Calculated properties

- Ni2PtSi4V [No. 6]: DFT (PBEsol) electronic DOS in a window of about ±0.2 eV centered on the Fermi energy 0.546 states/eV per atom, DOS spin polarization near E_F -2.23 %, maximum local spin moment 0.510 μB
- 2H-CSi, +3% biaxial strain in the (0001) plane: PET-OMAD-S (machine-learned potential) E(ε) − E(0) 32.77 meV atom⁻¹, average in-plane stress (σ_xx + σ_yy)/2 (tensile > 0) 15.83 GPa
- SiSn [No. 119]: AM05 electronic DOS in a window of about ±0.2 eV centered on the Fermi energy 0.400 states/eV per atom, average band velocity magnitude at E_F 12.65 10⁵ m/s
- wurtzite SZn [No. 186], started as wurtzite: PBE0@PBE computed lowest direct bandgap 4.221 eV [measured: band gap 3.91 eV (2H, 2 K, gap at Gamma)]
- CrNbSe4, sheet, -1.2% biaxial strain in its plane: PW91 (remark: doubtful: the cell's symmetry or starting geometry may have kept it from a lower structure) work function φ 5.2 eV
- GeO8Si2Ti [No. 156], at 20 GPa: r2SCAN meta-GGA lattice parameter along the a axis 5.149 Å, c-axis lattice parameter 8.993 Å, ρ 2.450 g cm⁻³, mean NN distance 1.599 Å, d_min(Si–first shell) 1.554 Å, maximum first-shell bond length around silicon 1.563 Å
- InGa6AlN8 [Cm], +1.5% uniaxial strain along [100]: LAK effective mass of electrons 0.20 mₑ
- Mo2S3Te [No. 156]: rVV10 lattice parameter along the a axis 3.306 Å, c-axis lattice parameter 12.86 Å, ρ 5.670 g cm⁻³, mean NN distance 2.498 Å
- BiSbSeTe2 [Cm], +4.5% biaxial strain in the (001) plane: PBE+D3(BJ) E(ε) − E(0) 19.33 meV atom⁻¹, average in-plane stress (σ_xx + σ_yy)/2 (tensile > 0) 2.078 GPa
- O2Ti [No. 152]: SevenNet-0 (machine-learned potential) V/N 19 Å3/atom [measured: O2Ti (P42/mnm): volume 10.41 Å³/atom (diffraction)]
- BaP2Pd2 [No. 123]: WC computed bandgap energy 0.0 eV
- B3N2P [No. 44]: r2SCAN meta-GGA (remark: doubtful) reciprocal of the direction-averaged inverse hole effective mass 0.352 mₑ
- As2Ga3P [No. 156], on the lattice of In3PAs2: GFN1-xTB (tight binding) elastic constant C44 22.65 GPa, Poisson's ratio (Hill) 0.159, polycrystalline longitudinal sound velocity 3.861 km s⁻¹, polycrystalline shear wave velocity 2.459 km s⁻¹, elastic Debye temperature θ_D 266.6 K
- MnP-type NiSi [Pnma], +1.2% biaxial strain in the (100) plane: DFT (PBE) lattice parameter along the a axis 5.099 Å, b 3.430 Å, c-axis lattice parameter 5.670 Å, ρ 5.812 g cm⁻³, mean NN distance 2.292 Å, d_min(Si–first shell) 2.292 Å [measured: NiSi (Pnma): a = 5.18, b = 3.34, c = 5.62 Å (diffraction, on the paper's own axes); unstrained NiSi (B31 (MnP type), Pnma): density 5.86 g/cm³]
- AlGaN2 [No. 31]: DFT (PBE) V/N 11 Å3/atom
- NbP [No. 109], -1% biaxial strain in the (001) plane: DFT (PBEsol) lattice parameter along the a axis 3.286 Å, c-axis lattice parameter 11.40 Å, ρ 6.686 g cm⁻³, mean NN distance 2.510 Å, d_min(Nb–first shell) 2.510 Å, maximum first-shell bond length around niobium 2.512 Å [measured: unstrained NbP (I41md): a = 3.332 Å; unstrained NbP (β, I41md): density 6.48 g/cm³]
- Ba2ZrTiO6 [P4/mmm]: DFT (PBEsol) formation energy per atom -3.3 eV per atom
- Pt5InAs [P4/mmm]: r2SCAN meta-GGA computed bandgap energy 0.0 eV
- SnGe7 [P-43m]: PET-OMAD-S (machine-learned potential) formation energy per atom 0.0 eV per atom
- nickeline (NiAs) [P63/mmc]: DFT (PBE) V/N 15 Å3/atom [measured: volume 14.07 Å³/atom (diffraction)]
- TaNb3As2P2 [Cm], +0.5% biaxial strain in the (001) plane: MACE-MPA-0 (machine-learned potential) V/N 17 Å3/atom
- O4SiTi [No. 65], +1.5% biaxial strain in the (001) plane: DFT (PBEsol) V/N 9 Å3/atom
- FeNi [No. 141]: DFT (PBEsol) c-axis unscreened plasma energy 6.045 eV, orientationally averaged ρλ figure of merit 7.208 10⁻¹⁶ Ω m², basal-plane resistivity scaling figure of merit (ρ_0λ) 7.716 10⁻¹⁶ Ω m², ρ_0 × λ (∥ c) 6.368 10⁻¹⁶ Ω m²
- 6H-Ba4O9Ta2 [No. 176], +2.4% biaxial strain in the (0001) plane, other dimensions held: DFT (PBEsol) mean NN distance 2.162 Å, maximum first-shell bond length around barium 3.476 Å
- Mg2ZnTe3 [I-4m2]: PET-MAD-S 1.6 (machine-learned potential) V/N 32 Å3/atom
- Cd2HgS3 [No. 119]: Stillinger-Weber (force field) V/N 25 Å3/atom
- OZn [No. 136], +1% uniaxial strain along [001]: DFT (PBE) lattice parameter along the a axis 5.598 Å, c-axis lattice parameter 3.320 Å, ρ 5.196 g cm⁻³, mean NN distance 1.974 Å, d_min(Zn–first shell) 1.974 Å, maximum first-shell bond length around zinc 2.044 Å [measured: unstrained OZn (zincite, P63mc): density 5.67 g/cm³]
- B2NP [Cmm2], at 4 GPa: r2SCAN+D3(BJ) maximum first-shell bond length around boron 1.541 Å, relative volume change -9.678 %
- N2SnZn [No. 160], +2% biaxial strain in the (0001) plane, other dimensions held: r2SCAN meta-GGA E(ε) − E(0) 11.96 meV atom⁻¹, average in-plane stress (σ_xx + σ_yy)/2 (tensile > 0) 6.897 GPa
- GeSn4 [No. 166]: DFT (PBEsol) Hill shear modulus 22.78 GPa, E_VRH 58.46 GPa, elastic constant C11 77.63 GPa, elastic constant C12 31.07 GPa, elastic constant C13 25.43 GPa, elastic constant C33 85.35 GPa
- TiMoN [P3m1]: DFT (PBEsol) elastic Debye temperature θ_D 619.7 K
- Co2IrRh [No. 8]: PET-OMat-S (machine-learned potential) B_0 145 GPa